Simulation summary

Crystal & Symmetry & Case & Functional & Remark & Result & experimental value \\
\hline
tetragonal ScIrZn2 & #139 & - & GGA-PBEsol & - & ΘD (elastic) 312.4 K & - \\
rhombohedral ZnRhF6 & #148 & (0001) in-plane biaxial strain of +2.4% & OFR2 & - & density of states within about 0.2 eV of the Fermi energy 0.720 states/eV per atom; spin polarization around the Fermi energy -93.11 %; largest on-site spin moment 0.664 μ_B & - \\
monoclinic NaSbO2 & #15 & - & HSE06 hybrid DFT & - & mean atomic volume 16.0 A^3/atom & - \\
tetragonal TaVSi2P2 & #99 & using the TaVSi2As2 cell parameters & PBEsol+DMFT & - & maximum PM-phase persistent d-shell moment 0.127 μ_B; highest instantaneous on-site magnetic moment of the d electrons 1.808 μ_B; mass enhancement factor 1.116 & - \\
orthorhombic V3C & #63 & - & HSE12s & - & theoretical Eg 0.00 eV & - \\
monoclinic ordered Sr2Cd0.5Hg0.5PAs & #6 & - & MN12-L & - & electron effective mass 0.12 m₀ & - \\
tetragonal Ca2IrGaN & #123 & - & vdW-DF3-opt1 & - & mean atomic volume 18.5 A^3/atom & - \\
AsS2 & C2 & - & SCAN+rVV10 & - & mean atomic volume 23.4 A^3/atom & - \\
Cu3Au-type Pt3Sn & - & - & DFT-LDA & - & mean atomic volume 15.8 A^3/atom & volume = 16.00 Å³/atom (diffraction) \\
Al2PSb & R3m & at 2 GPa & PET-MAD-S 1.6+D3(BJ) (machine-learned potential) & - & mean atomic volume 23.7 A^3/atom & - \\
tetragonal TaMoVCrC2 & #99 & - & PBEsol+DMFT & - & maximum PM-phase persistent d-shell moment 0.210 μ_B; highest instantaneous on-site magnetic moment of the d electrons 1.920 μ_B; mass enhancement factor 1.173 & - \\
monoclinic SrYScTe4 & #10 & (001) in-plane biaxial strain of +1.6% & GGA-PBEsol & without LO-TO splitting & highest Γ-point phonon frequency 215 cm⁻¹ & - \\
orthorhombic Ca2MgVO4 & #65 & - & HSE06 hybrid DFT & not the ground state & formation energy -2.69 eV per atom & - \\
hexagonal KCdP & #187 & - & GGA-PBEsol & - & theoretical direct gap Eg,dir 0.308 eV & - \\
rhombohedral AlFeB2O6 & #148 & - & HSE06 hybrid DFT & not the ground state & minimum optical phonon frequency ω_min at the Γ point (imaginary modes negative) 247.2 cm⁻¹ & - \\
tetragonal BiAlPAs & #115 & using the TlAlPAs cell parameters & GGA-PBEsol & - & theoretical Eg 0.00 eV & - \\